DFT (PBEsol) predicts that NaLiS2 (P63/mmc) has an E_form of -0.9 eV atom⁻¹.
optB88-vdW gives tetragonal ordered Ba0.5Ca0.5HfO3 (P4mm, #99) (P4mm order with 33% unlike pairs) a calculated band gap of 3.5 eV.
DFT-LDA gives a freestanding sheet of CdSn3O4 (+1% uniaxial strain in its plane, at right angles to a shortest lattice vector) (remark: doubtful) a hole effective mass (harmonic mean over directions) of 3.275 m_0.
PBE+U gives rhombohedral Na4BiFe3O8 (R-3m, #166) an a-axis length of 6.412 Å and a cell parameter along the c axis of 16.41 Å.
GFN1-xTB (tight binding) gives tetragonal ordered Sn0.1Si0.9 (I-4, #82) a hole effective mass (harmonic mean over directions) of 0.274 m_0, a G_VRH of 43.44 GPa, a VRH Young's modulus of 111.5 GPa, a C11 of 135.4 GPa and a C12 of 56.49 GPa.
DFT (PBEsol) predicts that K2NbBiO6 (Fm-3m) has an E_form of -1.9 eV atom⁻¹.
DFT (PBE) gives orthorhombic ordered In0.2Ga0.8P (Imm2, #44) (+4.5% uniaxial strain along [100], other dimensions held) a hole effective mass (harmonic mean over directions) of 0.178 m_0, a ΔE vs. the undeformed cell of 17.16 meV atom⁻¹ and a uniaxial stress σ (positive in tension) of 5.512 GPa.
DFT (PBEsol) gives a freestanding sheet of LuNbSe4 (+1.5% uniaxial strain in its plane, at right angles to a shortest lattice vector, other dimensions held) a workfunction of 5.7 eV.
PET-MAD-S 1.6 (machine-learned potential) gives orthorhombic Ge7C (Amm2, #38) a lowest optical phonon frequency at Γ (imaginary shown as negative) of 39.05 cm-1.
PBE+D3 predicts that tetragonal Ge2SiN4 (I-42d, #122) (-1.5% uniaxial strain along [100]) has a calculated band gap of 2.5 eV.
DFT (PBE) gives monoclinic Ti4Mo4C5 (Cm, #8) (+2% biaxial strain in the (010) plane, other dimensions held) a mean nearest-neighbor separation of 2.110 Å, a d_min(C–first shell) of 2.084 Å and a longest C bond length in the first coordination shell of 2.210 Å.
PBE0@PBE predicts that rhombohedral arsenic(III) iodide (R-3, #148) (+1% uniaxial strain along [1-100]) has a calculated band gap of 3.5 eV. When unstrained AsI3 (R-3) is measured, the band gap is 2.08 eV (293 K, indirect, optical absorption).
PET-MAD-S 1.6 (machine-learned potential) gives AgTlTe2 (I-4m2) an E_form of -0.1 eV atom⁻¹. When it is measured, the formation enthalpy is -71.51 kJ/mol (298 K, EMF).
r2SCAN meta-GGA predicts that trigonal MoRu3 (P3m1, #156) (+3% uniaxial strain along [0001], other dimensions held) has a mean nearest-neighbor separation of 2.702 Å, a d_min(Mo–first shell) of 2.727 Å and a longest Mo bond length in the first coordination shell of 3.044 Å.
DFT (PBEsol) gives trigonal ZrSiC2 (P3m1, #156) a calculated lowest direct band-gap energy E_dir of 0.683 eV.
MACE-MPA-0 (machine-learned potential) predicts that monoclinic WTi3Si2Ta2 (Pm, #6) has an average volume per atom of 16 Å3/atom.
r2SCAN meta-GGA predicts that B2 MgAg (Pm-3m, #221) has a near-Fermi-level density of states (DOS, window half-width ≈ 0.2 eV) of 0.275 states/eV per atom and an average Fermi velocity of 13.38 10⁵ m/s.
DFT (PBE) predicts that triclinic ordered Mg0.5Zn0.5S0.5Se0.25Te0.25 (P1, #1) (-3% biaxial strain in the (001) plane, other dimensions held) has a hole effective mass (harmonic mean over directions) of 0.454 m_0, a ΔE vs. the undeformed cell of 17.48 meV atom⁻¹ and an avg. in-plane stress (+ = tension) of -3.849 GPa.
DFT (PBE) predicts that hexagonal LaNi2Zn (P63/mmc, #194) (+3% biaxial strain in the (10-10) plane, other dimensions held) has a near-Fermi-level density of states (DOS, window half-width ≈ 0.4 eV) of 0.714 states/eV per atom, a ΔE vs. the undeformed cell of 17.86 meV atom⁻¹ and an avg. in-plane stress (+ = tension) of 5.530 GPa.
DFT (PBEsol) predicts that trigonal CdZn2S2Te (P3m1, #156) has an a-axis length of 4.043 Å, a cell parameter along the c axis of 20.16 Å, a density of 5.061 g/cm^3, a mean nearest-neighbor separation of 2.430 Å, a d_min(Cd–first shell) of 2.506 Å and a longest Cd bond length in the first coordination shell of 2.749 Å.
DFT (PBE) predicts that Mn3TeO6 (R-3) (remark: not the ground state) has an average volume per atom of 13 Å3/atom. In experiments on it, the volume is 12.11 Å³/atom (293 K, diffraction).
PBEsol0 predicts that trigonal NaAgCl2 (P3m1, #156) has a calculated lowest direct band-gap energy E_dir of 4.220 eV.
LDA (VWN) gives cubic NiAl2 (Fm-3m, #225) a near-Fermi-level density of states (DOS, window half-width ≈ 0.2 eV) of 0.429 states/eV per atom and an average Fermi velocity of 8.983 10⁵ m/s.
rev-vdW-DF2 gives tetragonal nickel monoxide (P4/nmm, #129) (on the lattice of SnO) a near-Fermi-level density of states (DOS, window half-width ≈ 0.4 eV) of 0.893 states/eV per atom, a spin polarization near the Fermi level of -44.78 % and a largest atomic spin magnetic moment of 0.912 Bohr magnetons. Experimentally, NiO (Fm-3m) has an ordered moment of 1.94 μB (for Ni, at 2 K, by neutron diffraction, on a powder).